DFT results

Gd₅Si₃ (space group #193) was studied in DFT-PBEsol, where its magnetization M equals 4.66 Bohr magnetons per atom.
rock-salt SrO (space group Fm-3m) was studied in r²SCANh, where its cell volume per atom equals 17.1 Å³ per atom. Experiment gives it a volume of 17.19 Å³/atom (298 K, diffraction).
Within DFT (LDA), geikielite (MgO₃Ti) (space group #148) is found to have a highest phonon frequency as q → 0 including the nonanalytic term of 812 cm-1.
Within revTPSS, B₄O₇Pb (space group #31) is found to have a cell volume per atom of 8.6 Å³ per atom. Experimentally, it has a volume of 8.58 Å³/atom (293 K, diffraction).
spinel Fe₂MnO₄ (space group #227) was studied in vdW-DF2, where its cell volume per atom equals 11.3 Å³ per atom. Experimentally, it has a volume of 10.96 Å³/atom (diffraction).
Within B3LYP, BiTe₂Tl (space group #166) is found to have a cell volume per atom of 38.4 Å³ per atom.
As₂Zn (space group #14) was studied in HSE06+D3, where its calculated minimum direct band gap equals 0.97 eV. When it is measured, the band gap is 0.98 eV (300 K, exciton line in transmission plus binding energy).
Ca4GdO(BO3)3 (space group Cm) was studied in optB86b-vdW, where its cell volume per atom equals 12.5 Å³ per atom. Experimentally, Ca4GdO(BO3)3 (Cm) has a volume of 12.49 Å³/atom (diffraction).
Within r²SCAN+rVV10, ZnSb2O6 (space group P42/mnm) is found to have a cell volume per atom of 11.2 Å³ per atom. In the lab, ZnSb2O6 (P42/mnm) shows a volume of 11.19 Å³/atom (diffraction).
Within PBE0, olivine LiMgO₄P is found to have a lattice parameter a of 10.142 Å, a length of lattice vector b of 5.901 Å and a lattice parameter c of 4.680 Å. In the lab, LiMgO4P (Pnma) shows a = 10.147, b = 5.909, c = 4.692 Å (diffraction, on the paper's own axes).
Within MS2, InKO₆Te₂ (space group #62) is found to have a calculated minimum direct band gap of 3.12 eV.
BaFe₁₂O₁₉ (space group #194) was studied in r²SCAN+rVV10 (remark: without LO-TO splitting), where its highest optical phonon frequency at Γ equals 696 cm-1. Measurements on BaFe12O19 (M-type hexaferrite (magnetoplumbite), P63/mmc) find a highest zone-centre phonon of 720 cm⁻¹ (film, Raman scattering).
Within DFT-PBEsol, gadolinium orthoferrite (FeGdO₃) is found to have a bulk modulus B of 180 GPa. In the lab, it shows a bulk modulus of 182 GPa (FeGdO3-type perovskite, isothermal, from high-pressure compression).
Within AM05, GaP is found to have a C33 of 133 GPa, a C44 of 68.0 GPa and a C66 of 68.0 GPa. Experiment gives it a C44 of 70.47 GPa (single crystal, 300 K).
Nb4AlC3 (space group P63/mmc) was studied in DFT-HSE06, where its cell volume per atom equals 12.8 Å³ per atom.
Within DFT-PBEsol, CsLu₇S₁₁ (space group #64) is found to have a calculated electronic band gap of 1.64 eV.
Within DFT (LDA), tetragonal Na₃S₄Sb (space group #114) is found to have a lattice parameter a of 6.950 Å and a lattice parameter c of 7.073 Å. Experimentally, Na3S4Sb (P-421c) has a = 7.165, c = 7.29 Å (diffraction).
zincblende CdS (space group #216) was studied in BLYP, where its isotropic shear modulus equals 17.8 GPa, its polycrystalline Young's modulus E equals 47.5 GPa, its isotropic Poisson's ratio equals 0.329, its C11 equals 60.2 GPa, its C12 equals 39.4 GPa and its C13 equals 39.4 GPa. As measured, CdS (P63mc) has a Poisson's ratio of 0.38. As measured, CdS (hexagonal, P63mc) has a shear modulus of 15 GPa (polycrystal, 293 K) and a Young's modulus of 42 GPa (293 K, polycrystal average from single-crystal data).
BaGa₂Ge₂O₈ (space group #14) was studied in B3LYP, where its ion-clamped dielectric constant equals 2.74.
Within DFT-r2SCAN, Au₃Ho (space group #59) is found to have a lattice parameter a of 4.994 Å, a length of lattice vector b of 6.124 Å and a lattice parameter c of 5.097 Å. Experiment gives Au3Ho (Pmmn) a = 4.966, b = 6.06, c = 5.086 Å (diffraction, on the paper's own axes).
Within DFT-r2SCAN, hambergite (BBe₂HO₄) (structure from r2SCAN with the rVV10 vdW correction) (remark: of the electrons alone, at long wavelengths) is found to have a refractive index n of 1.60 and a linear birefringence of 0.0746. In experiments on BBe2HO4 (Pbca), the refractive index is 1.59 (hambergite, at 589 nm, mean refractive index) and the size of the birefringence is 0.072 (hambergite, single crystal, at 589 nm, natural mineral).
Within B3LYP, K₂S₅Sn₂ (space group #15) (structure from r2SCAN with the rVV10 vdW correction) is found to have a calculated minimum direct band gap of 2.89 eV.
Within DFT-HSE06, Cs₄GeP₄Se₁₂ (space group #29) (structure from r2SCAN with the rVV10 vdW correction) (remark: it relaxed far from the starting structure) is found to have a calculated minimum direct band gap of 2.14 eV.
Ba₂Cl₂Cu₃O₄ (space group #139) was studied in vdW-DF2, where its lattice parameter a equals 5.668 Å and its lattice parameter c equals 14.435 Å. As measured, it has a = 5.514, c = 13.824 Å (polycrystal, 298 K, XRD Rietveld refinement).